First-principles data

SnGeSSe (space group R3m) by HSE06 -> calculated largest spacing between adjacent energy levels near the Fermi level 0.624 eV, calculated energy of the lowest unoccupied state relative to the highest occupied state 0.624 eV
Pb2ZrTiO6 (PZT 50/50) (space group P4mm) by LDA -> calculated largest spacing between adjacent energy levels near the Fermi level 2.345 eV, calculated energy of the lowest unoccupied state relative to the highest occupied state 2.345 eV
Ga4As3P (space group P-43m), neutral Ga interstitial, 32-atom cell by LDA -> calculated largest spacing between adjacent energy levels near the Fermi level 0.360 eV, calculated energy of the lowest unoccupied state relative to the highest occupied state 0.000 eV; vs measured: Ga4As3P (alloy, F-43m): band gap = 1.72 eV (film, photoluminescence)
CdSnMoO6 (cadmium tin molybdenum oxide) (space group P312), neutral H interstitial (H_i), supercell of 27 atoms by HSE06@PBE -> calculated largest spacing between adjacent energy levels near the Fermi level 3.143 eV, calculated energy of the lowest unoccupied state relative to the highest occupied state 0.635 eV, total spin magnetic moment of the cell 0.984 μ_B, largest local spin magnetic moment μ_spin 0.303 μ_B
AlCl3 (aluminium chloride), nanosheet by WC -> calculated largest spacing between adjacent energy levels near the Fermi level 5.416 eV, calculated energy of the lowest unoccupied state relative to the highest occupied state 5.416 eV
SnZrGeSiO8 (space group Pm), substitutional N impurity at the O site (NO) (next to 2 Ge and 1 Sn), doped with 6.25% nitrogen by HSE06@PBE -> calculated largest spacing between adjacent energy levels near the Fermi level 2.914 eV, calculated energy of the lowest unoccupied state relative to the highest occupied state 2.914 eV, total spin magnetic moment of the cell 1 μ_B, largest local spin magnetic moment μ_spin 0.311 μ_B
AlN (aluminum nitride), neutral interstitial N (N_i), supercell of 36 atoms by PBE+D3(BJ) -> calculated largest spacing between adjacent energy levels near the Fermi level 2.041 eV, calculated energy of the lowest unoccupied state relative to the highest occupied state 0.273 eV; vs measured: undoped AlN (2H, P63mc): band gap = 6.2 eV (300 K)
PbSi2N4 (space group I-42d) by PBE -> calculated largest spacing between adjacent energy levels near the Fermi level 0.843 eV, calculated energy of the lowest unoccupied state relative to the highest occupied state 0.810 eV
Ge5Si7 (space group Cm) by GFN1-xTB (tight binding) -> calculated largest spacing between adjacent energy levels near the Fermi level 0.405 eV, calculated energy of the lowest unoccupied state relative to the highest occupied state 0.405 eV
Zn5Se2Te3 (space group Cm), neutral Te-on-Se antisite (TeSe) (site 1 of 2), supercell of 30 atoms by HSE06@PBE -> calculated largest spacing between adjacent energy levels near the Fermi level 1.597 eV, calculated energy of the lowest unoccupied state relative to the highest occupied state 1.597 eV
vacancy-ordered double perovskite cesium hexachlorohafnate by HSE06@PBE -> calculated largest spacing between adjacent energy levels near the Fermi level 5.754 eV, calculated energy of the lowest unoccupied state relative to the highest occupied state 5.754 eV; vs measured: optical gap = 5.6 eV (powder, photoluminescence excitation maximum of the intrinsic 375 nm emission)
rhombohedral Al4C3 (space group R-3m), Si substituting for Al (site 1 of 2), 1 in 16 by rSCAN -> calculated largest spacing between adjacent energy levels near the Fermi level 1.757 eV, calculated energy of the lowest unoccupied state relative to the highest occupied state 0.000 eV; vs measured: undoped Al4C3 (R-3m): band gap = 2.0 eV (approximate value)
MgCd2ZnO4 (magnesium cadmium zinc oxide) (space group Pm), neutral Zn-on-Cd antisite (ZnCd) (site 1 of 2), supercell of 32 atoms by HSE06@PBE -> calculated largest spacing between adjacent energy levels near the Fermi level 2.048 eV, calculated energy of the lowest unoccupied state relative to the highest occupied state 2.048 eV
Ga5AlAs6 (gallium aluminum arsenide) (space group P3m1) by PBEsol -> calculated largest spacing between adjacent energy levels near the Fermi level 0.514 eV, calculated energy of the lowest unoccupied state relative to the highest occupied state 0.514 eV
Cd2SSe (space group P3m1), As substituting for Se, under -2.4% of biaxial strain in the (0001) plane, 11.1% As by RPBE (remark: doubtful: the moment doesn't fit the electron count, so bands are partly filled on this k-mesh) -> calculated largest spacing between adjacent energy levels near the Fermi level 0.615 eV, calculated energy of the lowest unoccupied state relative to the highest occupied state 0.000 eV
Sn3Ge2SiN8 (space group C2/m) by PBEsol -> calculated largest spacing between adjacent energy levels near the Fermi level 1.070 eV, calculated energy of the lowest unoccupied state relative to the highest occupied state 1.070 eV
wurtzite aluminium phosphide, neutral missing Al atom (VAl), supercell of 36 atoms by B3LYP -> calculated largest spacing between adjacent energy levels near the Fermi level 1.738 eV, total spin magnetic moment of the cell 3 μ_B, largest local spin magnetic moment μ_spin 0.274 μ_B; vs measured: undoped AlP (F-43m): band gap = 2.45 eV (300 K, indirect absorption edge)
Ga2SeS, neutral missing Ga atom (VGa) (next to 1 Ga and 3 S) in a sheet, supercell of 36 atoms by LDA (remark: doubtful: the moment doesn't fit the electron count, so bands are partly filled on this k-mesh) -> calculated largest spacing between adjacent energy levels near the Fermi level 1.143 eV, calculated energy of the lowest unoccupied state relative to the highest occupied state 0.000 eV
wurtzite beryllia, neutral interstitial O (O_i), supercell of 36 atoms by r²SCAN -> calculated largest spacing between adjacent energy levels near the Fermi level 6.648 eV, calculated energy of the lowest unoccupied state relative to the highest occupied state 6.648 eV; vs measured: undoped BeO (wurtzite, P63mc): band gap = 10.6 eV
SnSSe (space group P3m1), substitutional Bi impurity at the Sn site (BiSn) (next to 6 S), 1/8 substitution by HSE06 (remark: doubtful: the moment doesn't fit the electron count, so bands are partly filled on this k-mesh) -> calculated largest spacing between adjacent energy levels near the Fermi level 0.601 eV, calculated energy of the lowest unoccupied state relative to the highest occupied state 0.000 eV, total spin magnetic moment of the cell 0.500 μ_B, largest local spin magnetic moment μ_spin 0.053 μ_B; vs measured: SnSSe (alloy, P-3m1): band gap = 1.59 eV (nanostructure, diffuse reflectance)
KCsH2F4 (space group I422), substitutional Ca impurity at the K site (CaK), 1/4 substitution by PBEsol -> calculated largest spacing between adjacent energy levels near the Fermi level 6.093 eV, calculated energy of the lowest unoccupied state relative to the highest occupied state 0.000 eV
SbI3Cl8 (space group P-1), substitutional Se impurity at the I site (SeI) (next to 2 I), doped with 16.7% selenium by HSE06@PBE (remark: doubtful) -> calculated largest spacing between adjacent energy levels near the Fermi level 0.708 eV
In2GaAl2P5 (indium gallium aluminum phosphide) (space group R3m) by HSE06+D4 -> calculated largest spacing between adjacent energy levels near the Fermi level 1.945 eV, calculated energy of the lowest unoccupied state relative to the highest occupied state 1.945 eV
MoSe2 (molybdenum diselenide), neutral Se-on-Mo antisite (SeMo) in a sheet, supercell of 36 atoms by HSE06 (remark: doubtful) -> calculated largest spacing between adjacent energy levels near the Fermi level 0.695 eV
fluorite cerium dioxide, substitutional La impurity at the Ce site (LaCe), 1/8 substitution by HSE03 -> calculated largest spacing between adjacent energy levels near the Fermi level 3.005 eV, calculated energy of the lowest unoccupied state relative to the highest occupied state 0.000 eV; vs measured: undoped CeO2 (fluorite, Fm-3m): band gap = 3.2 eV (single crystal, UV-visible absorption)
In2SeS (space group P-6m2), Cd substituting for In (next to 1 In and 3 Se), 1 in 16 by PBE+D4 (remark: doubtful: the moment doesn't fit the electron count, so bands are partly filled on this k-mesh) -> calculated largest spacing between adjacent energy levels near the Fermi level 0.225 eV, calculated energy of the lowest unoccupied state relative to the highest occupied state 0.000 eV
W4Se7Te (space group P3m1), neutral missing Se atom (VSe) (site 2 of 7), supercell of 36 atoms by PBE+D3(BJ) -> calculated largest spacing between adjacent energy levels near the Fermi level 0.549 eV, calculated energy of the lowest unoccupied state relative to the highest occupied state 0.549 eV
monoclinic GaAlO3 (space group C2/m) by HSE06@PBE -> calculated largest spacing between adjacent energy levels near the Fermi level 5.184 eV, calculated energy of the lowest unoccupied state relative to the highest occupied state 5.184 eV; vs measured: GaAlO3 (alloy, R-3c): band gap = 6.45 eV (film, XPS energy-loss onset)
defect chalcopyrite mercury gallium selenide (space group I-4) by HSE06@PBE -> calculated largest spacing between adjacent energy levels near the Fermi level 1.893 eV, calculated energy of the lowest unoccupied state relative to the highest occupied state 1.893 eV; vs measured: band gap = 1.95 eV (defect chalcopyrite, 298 K)
ZrHfGe2O8 (space group P422), neutral missing Ge atom (VGe), supercell of 24 atoms by PBEsol -> calculated largest spacing between adjacent energy levels near the Fermi level 3.201 eV, calculated energy of the lowest unoccupied state relative to the highest occupied state 0.000 eV
AlIn2P2As (space group P3m1), substitutional Ge impurity at the P site (GeP) (next to 3 Al and 1 In), 1/8 substitution by PBE -> calculated largest spacing between adjacent energy levels near the Fermi level 0.448 eV, calculated energy of the lowest unoccupied state relative to the highest occupied state 0.000 eV
InScZnO4 (space group R3m) by AM05 -> calculated largest spacing between adjacent energy levels near the Fermi level 1.842 eV, calculated energy of the lowest unoccupied state relative to the highest occupied state 1.842 eV